Computed values

Hf5CoSn3 (P6_3/mcm, No. 193) by PBE (remark: doubtful: it includes the strain energy of another functional's geometry) => ΔH_f -0.39 eV/atom
AgCuAu (I4mm, No. 107) by LAK => cell volume per atom 16.9 Å3/atom
Ba2TiNbS6 (P-3m1), -2.4% uniaxial strain along [1-100], other dimensions held by PBE (remark: doubtful) => average DOS within approximately ±0.2 eV of the Fermi level 0.111 states/eV per atom
SrPb3S2Se2 (R-3m) by WC => reciprocal of the direction-averaged inverse hole effective mass 0.198 m_e
Ti2NbTa2C5 (R3m, No. 160), uniaxial strain ∥ [1-100]: -2% by LDA => cell volume per atom 10.3 Å3/atom
AgFeMnO4 (Imma, No. 74) by PBEsol (remark: not the ground state) => average DOS within approximately ±0.4 eV of the Fermi level 0.530 states/eV per atom, electron spin polarization in an energy window around E_F -12.64 %, largest single-site spin moment (m_max) 3.470 μB
MgZn2O3 (Cm, No. 8), Cm ordered phase, 44% dissimilar pairs by PBEsol+D3 => cell volume per atom 11.8 Å3/atom
Ga2NAs (P-4m2) by PBEsol => density 5.779 g/cm³, ⟨d_NN⟩ 2.133 Å, a 3.589 Å, c-axis lattice parameter 5.096 Å, avg. NN distance at the As site (4 neighbors) 2.369 Å
GaAl2P3 (P3m1, No. 156), -1.5% biaxial strain in (11-20), no Poisson relaxation by GFN1-xTB (tight binding) => elastic strain energy 4.969 meV/atom, average in-plane stress (tensile positive) -2.609 GPa
InGaN2 (R3m, No. 160), +0.75% equibiaxial strain in (0001) by PET-OMat-S (machine-learned potential) => cell volume per atom 14.1 Å3/atom
rock-salt TiN (Fm-3m), +4.5% shear strain between [001] and [110] by PBE (remark: without LO-TO splitting) => maximum zone-center phonon frequency (no LO-TO splitting) 512 1/cm
TaNbO5 (I4mm, No. 107) by PW91 => ΔH_f -2.77 eV/atom
low cristobalite (silicon dioxide), +2.4% biaxial strain in (001), no Poisson relaxation by PET-MAD-S 1.6+D3(BJ) (machine-learned potential) => elastic strain energy 3.062 meV/atom, average in-plane stress (tensile positive) 1.432 GPa
Hf2Nb2VC5 (R3m, No. 160), at p = 1.5 GPa by PBE => average DOS within approximately ±0.2 eV of the Fermi level 0.336 states/eV per atom
HfTiZr2O8 (I-42m, No. 121), uniaxial strain ∥ [001]: -1.5% by PET-OMat-S (machine-learned potential) => elastic strain energy 2.040 meV/atom, stress along the uniaxial loading direction (positive for tension) -4.009 GPa
CoNi2Si6 (P-3m1, No. 164), +0.75% equibiaxial strain in (0001) by PBE => average DOS within approximately ±0.2 eV of the Fermi level 0.206 states/eV per atom, elastic strain energy 1.543 meV/atom, average in-plane stress (tensile positive) 2.505 GPa
fcc indium metal by SCAN => cell volume per atom 25.7 Å3/atom; vs expt.: In (I4/mmm): volume 25.49 Å³/atom (diffraction)
IrRhCo2 (R-3m), +2.25% shear strain between [0001] and [1-100] by revTPSS => average DOS within approximately ±0.2 eV of the Fermi level 1.361 states/eV per atom, ⟨v_F⟩ 3.587 10⁵ m/s, electron spin polarization in an energy window around E_F -18.81 %, largest single-site spin moment (m_max) 1.712 μB
cubic CsPbF3 (Pm-3m), -0.5% uniaxial strain along [001] by CHGNet 0.3.0+D3(BJ) (machine-learned potential) (remark: without LO-TO splitting) => maximum zone-center phonon frequency (no LO-TO splitting) 205 1/cm
IrAl2 (Fm-3m) by PBEsol => cell volume per atom 16.7 Å3/atom
GaAlNP (P3m1, No. 156) by MACE-MPA-0 (machine-learned potential) => lowest zone-center optical phonon frequency (negative if imaginary) 57.27 1/cm
LaAgO3 (Pm-3m, No. 221) by rSCAN => average DOS within approximately ±0.2 eV of the Fermi level 0.169 states/eV per atom
LaRuSi (P4/nmm) by PBEsol => cell volume per atom 20.8 Å3/atom; vs expt.: volume 20.92 Å³/atom (diffraction)
RuFe (Pm-3m, No. 221) by PBE => cell volume per atom 12.9 Å3/atom